DFT results

Task: estimate the GGA-PBEsol result for a 2D sheet of Sb4SSe5 (remark: doubtful).
Answer: directionally averaged hole effective mass (harmonic mean) 0.747 mₑ

Task: estimate the PET-OMAD-S (machine-learned potential) result for TaSiC2 (space group P6_3mc, No. 186).
Answer: Voigt–Reuss–Hill shear modulus 87.20 GPa, VRH Young's modulus 228.8 GPa, elastic tensor component C11 346.9 GPa, elastic tensor component C12 111.3 GPa, elastic tensor component C13 129.7 GPa and elastic tensor component C33 396.1 GPa

Task: estimate the LAK result for KCuZrS3 (space group Cmcm, No. 63) (remark: doubtful).
Answer: directionally averaged hole effective mass (harmonic mean) 0.667 mₑ

Q: What does GGA-PBE give for CsCl-type VRu (remark: doubtful)?
A: The mean Fermi speed is 2.839 10⁵ m/s.

Q: What does GW (G0W0@PBE) give for CsCl-type KCl?
A: The computed minimum vertical band gap is 8.080 eV.
Experiment gives KCl (Fm-3m) an optical gap of 7.8 eV (lowest absorption peak).

Task: estimate the GGA-PBE result for Sc2InAl3N6 (space group Amm2).
Answer: computed minimum vertical band gap 0.913 eV

Q: What does GGA-PBEsol give for ScNi5 (space group P6/mmm)?
A: The ρ is 7.596 g/cm^3, the average distance from each atom to its closest neighbor is 2.410 Å, the unit-cell edge length a is 4.676 Å, the c lattice constant is 3.907 Å and the avg. NN distance at the Sc site (18 neighbors) is 2.931 Å.
In experiments on it, a = 4.69, c = 3.887 Å (diffraction).

Task: estimate the GGA-PBEsol result for ZnGeCS (space group Pmm2, No. 25).
Answer: Voigt–Reuss–Hill shear modulus 61.13 GPa, VRH Young's modulus 155.2 GPa, ν (Hill average) 0.269, longitudinal wave speed cL in a polycrystal 6.292 km/s and polycrystalline transverse sound velocity 3.536 km/s

Q: What does HSE06@PBE give for Cs2MoNaF6 (space group Fm-3m, No. 225) (-2.4% (111) biaxial strain)?
A: The highest spin moment of any atom is 2.456 μ_B.

Task: estimate the r²SCAN result for Ba2ScTaO6 (space group P4/mmm) (remark: doubtful).
Answer: directionally averaged hole effective mass (harmonic mean) 1.579 mₑ

Task: estimate the GGA-PBE result for SnSi5Ge6 (space group Cm, No. 8) (-2.4% axial strain in the [100] direction).
Answer: unit-cell edge length a 13.05 Å, cell parameter along the b axis 4.044 Å, c lattice constant 11.44 Å, ρ 4.207 g/cm^3, average distance from each atom to its closest neighbor 2.419 Å and minimum first-shell coordination distance d_min of Sn 2.591 Å

Task: estimate the GGA-PBEsol result for InGaNSb (space group Pmm2, No. 25).
Answer: lowest Γ-point phonon frequency excluding acoustic modes (imaginary reported as negative) 71.21 cm⁻¹